When a substitutional Pb impurity at the Ga site (site 5 of 7) in As3Ga7Sb4 in Cm (1 out of 21) is calculated with r2SCAN, the lattice parameter a is 7.327 Å, the lattice parameter b is 4.228 Å, the c is 24.32 Å, the average distance from the dopant site to its 4 nearest neighbors is 2.830 Å and the volume change per atom is 2.035 %.
We ran r2SCAN on In substituting for Al (site 2 of 2) in Ga2AlN3 in Pm (1 in 8) and found that its lattice parameter a is 5.485 Å, its lattice parameter b is 3.170 Å, its c is 7.760 Å, its average distance from the dopant site to its 4 nearest neighbors is 2.113 Å and its volume change per atom is 1.723 %.
We ran r2SCAN on ZrTa3C4 (zirconium tantalum carbide) in I4/mmm and found that its lattice parameter a is 4.520 Å and its c is 9.019 Å.
When Pb6Se4SnTe3 in Cm is calculated with PBEsol, the lattice parameter a is 7.616 Å, the lattice parameter b is 4.410 Å and the c is 25.25 Å.
We ran r2SCAN on VNi6Si (vanadium nickel silicide) in P4/mmm and found that its lattice parameter a is 3.498 Å and its c is 6.954 Å.
When Al2Ru (Fddd) is measured, a = 4.716, b = 8.011, c = 8.788 Å (powder, X-ray Rietveld refinement, on the paper's own axes) and the density is 6.206 g/cm³ (X-ray). We ran r2SCAN on TiSi2-type Al2Ru and found that its lattice parameter a is 4.707 Å, its lattice parameter b is 7.979 Å, its c is 8.783 Å, its D_calc is 6.244 g/cc, its average nearest-neighbor distance is 2.570 Å and its minimum interatomic distance is 2.570 Å.
Measurements on Zr3AlN (Cmcm) find a = 3.369, b = 11.498, c = 8.982 Å (single crystal, single-crystal X-ray diffraction, on the paper's own axes). We ran r2SCAN on Zr3AlN (zirconium aluminum nitride) in Cmcm and found that its lattice parameter a is 3.373 Å, its lattice parameter b is 11.55 Å, its c is 8.986 Å, its D_calc is 5.973 g/cc, its average nearest-neighbor distance is 2.396 Å and its average bond length from Al to its 8 closest atoms is 2.915 Å.
We ran r2SCAN+D3(BJ) on TaSnSe4 (tantalum tin selenide) in C2/m and found that its lattice parameter a is 13.82 Å, its lattice parameter b is 3.666 Å, its c is 6.740 Å, its D_calc is 6.828 g/cc, its average nearest-neighbor distance is 2.613 Å and its β angle of the conventional unit cell is 118.7 deg.